Computed values

FeF3 (Pm-3m), 90° magnetic spiral by r²SCAN → maximum atom-resolved spin moment 4.068 Bohr magnetons, ΔE vs. the FM-start solution -41.11 meV per Fe atom; vs measured: FeF3 (Fd-3m): ordered moment = 3.32 μB (for Fe, by neutron scattering)
MoCsSO6 (P312) by SCAN → maximum atom-resolved spin moment 0.809 Bohr magnetons